Calculated properties

Formula, Space group, Case, Theory, Remark, Computed electronic band gap [eV], measured
LiAg3Cl4, C2/m, -, HSE06@PBE, -, 2.95, -
SnSeS, -, "(110)-oriented film, ~8 Å thick ({100} of the parent cubic lattice), outermost S replaced by Te", HSE06@PBE, -, 0.95, -
rock salt VC, -, -, DFT (PBE), -, 0.00, "band gap 0 eV (NaCl type, a metal, no gap)"
CdI2-type HfS2, -, -, hybrid DFT (HSE06), -, 1.67, band gap 1.7 eV
Ta2NbGe6, C222, -, vdW-DF-cx, -, 0.00, -
InGaP2 (11-20), P3m1, 6.0 Å thick film, HSE06@PBE, -, 1.72, "bulk InGaP2 (alloy, F-43m): band gap 1.9 eV (295 K)"
SnSi3 (11-20), P3m1, "8.0 Å slab, dangling bonds saturated with H", hybrid DFT (HSE06), -, 2.21, -
ZrSiC2 (11-20), P3m1, 8.2 Å thick film, hybrid DFT (HSE06), "doubtful: the cells may differ in a second way, such as a distortion that only some of them made, so their differences needn't come from the stated change", 0.99, -